* Na2ReI6 [R-3], sheet, 2 layers: rev-vdW-DF2 magnetization M 0.3 μ_B/atom
* BeCd3S2Se2 [P3m1], neutral S vacancy (next to 4 Cd), 32-atom cell, from the pure elements: SevenNet-l3i5 (machine-learned potential) energy of formation 2.8 eV
* Al<sub>5</sub>PAs<sub>3</sub>Sb [#44], (010) surface, thickness t = 8.2 Å: DFT-r2SCAN E<sub>vac</sub> − E<sub>CBM</sub> 4.2 eV
* HgCd<sub>2</sub>F<sub>6</sub> [#71]: DFT-PBEsol ΔH<sub>f</sub> -1.9 eV/atom
* Bi4S3Te3 [Cm], (010) surface, 8.4 Å film: DFT-PBEsol calculated lowest direct band-gap energy E<sub>dir</sub> 0.992 eV [measured: bulk Bi2Te1.5S1.5 (alloy, R-3m): band gap 0.2 eV (ARPES at 10-80 K)]
* GeSiCSn [#156], (11-20) surface, thickness t = 5.6 Å: DFT (LDA) work function Φ 5.1 eV
* Sn<sub>2</sub>Si<sub>3</sub>Ge<sub>5</sub> [#119], boron-for-silicon substitution (site 2 of 2), sublattice concentration 1/9: DFT-PBEsol calculated gap between the highest occupied and lowest unoccupied levels 0.000 eV
* AgAu<sub>3</sub>Pd<sub>2</sub> [#12]: EAM (force field) bulk modulus B<sub>0</sub> 167 GPa